DFT results

Task: estimate the GGA-PBE result for the (110) surface plane of CsRbPtCl6 (F-43m) (14.7 Å film).
Answer: ionization potential (IP) 6.77 eV

Q: What does r²SCAN give for the (11-20) surface plane of MgHgSeTe (R3m) (6.7 Å film)?
A: The ionization potential (IP) is 5.58 eV.

Task: estimate the HSE06@PBE result for a (010) film of InAl2P3 (about 12 Å thick ({110} on the underlying cubic axes), with N for the outermost P).
Answer: ionization potential (IP) 5.24 eV

Q: What does GGA-PBEsol give for the (11-20) surface plane of cesium hexafluorobromate(V) (R-3) (4.0 Å film)?
A: The ionization potential (IP) is 8.14 eV.

Q: What does r²SCAN give for the (010) surface of TaVO5 (P21/m) (7.4 Å film)?
A: The ionization potential (IP) is 6.93 eV.

Task: estimate the GGA-PBEsol result for the (001) surface plane of galena (lead monosulfide) (9.0 Å film).
Answer: ionization potential (IP) 4.58 eV
Experimentally, PbS (Fm-3m) has an ionisation energy of 5 eV (photoemission threshold).

Q: What does HSE06@PBE give for a sheet of r-BN (R3m) (2 layers) (remark: doubtful)?
A: The ionization potential (IP) is 6.68 eV.

Task: estimate the PBE0@PBE result for the (110) surface plane of cubic caesium hexafluoroaluminate (13.0 Å film).
Answer: ionization potential (IP) 8.58 eV

Task: estimate the DFT-LDA result for the (11-20) surface of Ga2PSb (P3m1) (8.1 Å film).
Answer: ionization potential (IP) 5.16 eV

Task: estimate the HSEsol result for the (11-20) surface of InAl2P2As (P3m1) (4.0 Å film).
Answer: ionization potential (IP) 6.19 eV

Q: What does rev-vdW-DF2 give for a sheet of α-MoO3 (Pnma) (1 layer)?
A: The ionization potential (IP) is 8.68 eV.
When MoO3 (Pnma) is measured, the ionisation energy is 9.5 eV.

Task: estimate the MS2 result for the (001) surface plane of TiGeO4 (I41/a) (10.2 Å film).
Answer: ionization potential (IP) 7.42 eV

Task: estimate the GGA-PBE result for the (110) surface plane of zinc-blende gallium(III) antimonide (F-43m) (6.6 Å film).
Answer: ionization potential (IP) 4.59 eV
When it is measured, the ionisation energy is 4.76 eV (single crystal, (110) face, photoelectric threshold).

Q: What does GGA-PBE give for a two-dimensional (2D) nanosheet of ZrSn2S6?
A: The ionization potential (IP) is 6.66 eV.

Q: What does GGA-PBEsol give for a two-dimensional (2D) nanosheet of Ge4I5Br3 (remark: doubtful)?
A: The ionization potential (IP) is 5.84 eV.

Q: What does HSE06@PBE give for the (10-10) surface plane of Al5InN6 (P31m) (4.8 Å film)?
A: The ionization potential (IP) is 6.45 eV.

Task: estimate the PBE0@PBE result for a two-dimensional (2D) nanosheet of Ba3SrF4I4 (remark: doubtful).
Answer: ionization potential (IP) 7.87 eV

Q: What does GGA-PBEsol give for the (010) surface plane of AgTlTe (Pnma) (4.8 Å film)?
A: The ionization potential (IP) is 4.00 eV.

Q: What does GGA-PBEsol give for the (11-20) surface plane of InGaS3 (R3c) (12.7 Å film)?
A: The ionization potential (IP) is 6.60 eV.

Q: What does r²SCAN give for the (100) surface plane of Pb2SnSe3 (I4/mmm) (8.6 Å film)?
A: The ionization potential (IP) is 4.72 eV.

Q: What does rev-vdW-DF2 give for a two-dimensional (2D) nanosheet of orthorhombic stannous selenide (Pnma) (3 layers)?
A: The ionization potential (IP) is 4.53 eV.
In experiments on SnSe (orthorhombic (GeS-type, Pnma)), the ionisation energy is 4.92 eV ((100) face, XPS secondary cut-off).

Q: What does r²SCAN give for a film with its surfaces parallel to the (001) planes of magnesium monosulfide (about 10 Å thick, with Ca for the outermost Mg)?
A: The ionization potential (IP) is 4.79 eV.

Task: estimate the PBE+D3(BJ) result for a two-dimensional (2D) nanosheet of WSTe (P63mc) (1 layer) (remark: doubtful).
Answer: ionization potential (IP) 4.36 eV

Task: estimate the r2SCAN+D3(BJ) result for the (100) surface plane of Sr2ZrTiO6 (I4/m) (11.2 Å film).
Answer: ionization potential (IP) 6.40 eV

Q: What does GGA-PBEsol give for the (110) surface plane of Ge3Si (C2/m) (3.8 Å film, hydrogen-capped)?
A: The ionization potential (IP) is 5.45 eV.

Q: What does GGA-PBE give for the (010) surface plane of Pb2Bi2Te5 (Cm) (6.3 Å film)?
A: The ionization potential (IP) is 4.19 eV.

Task: estimate the DFT-LDA result for the (10-10) surface of wurtzite ZnS (P63mc) (9.8 Å film).
Answer: ionization potential (IP) 6.25 eV
As measured, ZnS (phase not stated) has an ionisation energy of 7.5 eV (photothreshold).

Task: estimate the HSE06@PBE result for a film with its surfaces parallel to the (100) planes of RbGaF4 (about 7 Å thick (on the ordered crystal's own axes)).
Answer: ionization potential (IP) 10.40 eV

Task: estimate the optB88-vdW result for the (11-20) surface of SrZrBi2 (R-3m) (4.3 Å film).
Answer: ionization potential (IP) 4.35 eV

Task: estimate the GGA-PBEsol result for the (11-20) surface of Sc2O3 (R-3) (8.1 Å film).
Answer: ionization potential (IP) 6.39 eV

Q: What does DFT-LDA give for a two-dimensional (2D) nanosheet of plumbous bromide (Cmce) (2 layers)?
A: The ionization potential (IP) is 6.96 eV.

Task: estimate the PBE+D3(BJ) result for a two-dimensional (2D) nanosheet of rhombohedral moly disulfide (4 layers) (remark: doubtful).
Answer: ionization potential (IP) 5.06 eV
Measurements on MoS2 (2H monolayer, P63/mmc) find an ionisation energy of 6.02 eV (monolayer, UPS).